DFT results

Calculations on Ag2ZnSiTe4 (I-4) with r2SCAN+rVV10 yield a calculated band gap of 1.10 eV.
Calculations on hexagonal Re7B3 (No. 186) with r²SCAN yield a calculated band gap of 0.00 eV. As measured, Re7B3 (P63mc) has a band gap of 0 eV (a metal, no gap).
With HSE06+D3, we obtain for hexagonal BN (boron nitride) (No. 194) a calculated band gap of 4.86 eV. Measurements on it find an optical gap of 5.9 eV (hexagonal (hBN), electron energy loss spectroscopy).
Calculations on monoclinic CdNiAlO4 (No. 15) with r²SCAN yield a calculated band gap of 0.46 eV.
Calculations on orthorhombic CsHoSiS4 (No. 19) with HSE (remark: 4f levels left out) yield a calculated band gap of 3.98 eV.
With GGA-PBEsol, we obtain for orthorhombic AlHf23N12 (No. 25) a calculated band gap of 0.00 eV.
Calculations on Na2ZnBr4 (Pnma) with HSE yield a calculated band gap of 5.13 eV.
Calculations on TaRuSb (F-43m) with an optimally tuned hybrid with spin-orbit coupling yield a calculated band gap of 0.89 eV.
With DD-RSH-CAM with spin-orbit coupling, we obtain for rhombohedral ordered CdSe0.2S0.8 (No. 160) a calculated band gap of 2.09 eV.
With HSE, we obtain for triclinic K2Cd(SeO4)2·2H2O (No. 2) a calculated band gap of 5.22 eV.
Calculations on triclinic Ba13Nb14O42 (No. 2) with r²SCAN yield a calculated band gap of 0.00 eV.
With DD-r2SCANH with spin-orbit coupling, we obtain for Pb2As2O5 (P21/c) a calculated band gap of 4.46 eV.